First-principles data

Within r2SCAN meta-GGA, Ni6ZnSn (P-6m2) is found to have a cell volume per atom of 11.9 A^3/atom. In the lab, unstrained MgTe (P63mc) shows a volume of 32.42 Å³/atom (diffraction). Within HSE06 hybrid DFT, magnesium telluride (P42/mnm) ([100] axis strained uniaxially by -1%) is found to have a cell volume per atom of 35.1 A^3/atom.